DFT results

Bi2Sb2Se3Te3 in Cm
functional: PBE
remark: doubtful
hole eff. mass (directional harmonic avg.): 0.441 mₑ

Al5PAs3Sb (010) surface in Imm2, thickness t = 8.2 Å
functional: PBEsol
electron affinity χ: 4.29 eV

Li2Ag (11-20) surface in R3m, thickness t = 5.9 Å
functional: PBEsol
remark: doubtful: it includes the strain energy of another functional's geometry
surface energy: 0.61 J m⁻²

MgZn5O6 in Cm, In_Zn (site 1 of 5), 1/15 substitution
functional: PBEsol
substitution energy: 0.78 eV

zinc-blende InSb in F-43m, (110) surface, 11.5 Å film
functional: optB88-vdW
E_vac − E_VBM: 4.53 eV
experiment: ionisation energy 4.77 eV (single crystal, (110) face, 300 K, p-type, 5e14 cm-3, photoelectric emission)

Rb4PCl (100) surface in Pmn2_1, thickness t = 8.0 Å
functional: PBE
E_vac − E_VBM: 0.83 eV

TaTe4 (110) surface in P4/mcc, thickness t = 18.4 Å
functional: HSEsol
calculated bandgap energy: 0.00 eV
experiment: bulk TaTe4 (P4/mcc): band gap 0 eV (metallic, no gap)

MgCd4S4Te in I-4m2
functional: PBE
a-axis lattice constant: 4.282 Å
cell length c: 29.72 Å
density: 4.448 g/cm^3
nearest-neighbor distance averaged over all atoms: 2.578 Å
shortest interatomic distance: 2.489 Å

cubic ZrN (001) surface, thickness t = 6.8 Å
functional: r2SCAN
density of states within about 0.2 eV of the Fermi energy: 0.319 states/eV per atom

Pb3S2Se (11-20) surface in P-3m1, thickness t = 8.4 Å
functional: LAK
electron affinity χ: 3.10 eV

Ba3ZrRu2O9 in P6_3/mmc, Sc_Ba (site 1 of 2), 1/6 substitution
functional: PBE
density of states within about 0.4 eV of the Fermi energy: 0.401 states/eV per atom
spin polarisation in the vicinity of the Fermi level: -25.51 %
total spin magnetic moment of the cell: 2.821 μB
largest single-site spin moment (m_max): 0.688 μB

GeSb2Se2Te2, free-standing 2D crystal
functional: rVV10
remark: doubtful
E_vac − E_VBM: 5.92 eV

ScAlN2 in P4/mmm
functional: PBEsol
atomic volume: 9.9 A^3/atom

Hg3S2Se (010) surface in Cm, thickness t = 19.0 Å
functional: HSE06
calculated bandgap energy: 0.81 eV

PbAl2O4 in Ama2
functional: PBEsol
density: 5.437 g/cm^3
nearest-neighbor distance averaged over all atoms: 1.838 Å
a-axis lattice constant: 8.466 Å
unit cell dimension b: 9.211 Å
cell length c: 5.094 Å
average distance d_avg from Al to the 4 nearest atoms: 1.765 Å
experiment: a = 8.458, b = 9.234, c = 5.07 Å (diffraction, on the paper's own axes); PbAl2O4 (P21): density 5640 kg/m³

In2Ga2AsPSb2 in Cm
functional: PBEsol
density of states within about 0.4 eV of the Fermi energy: 0.095 states/eV per atom
maximum zone-centre phonon frequency ω_max of the modelled cell: 307.5 cm^-1
ΔE_mix vs. Cm InGaAsSb and Cm InGaPSb: 8.173 meV atom⁻¹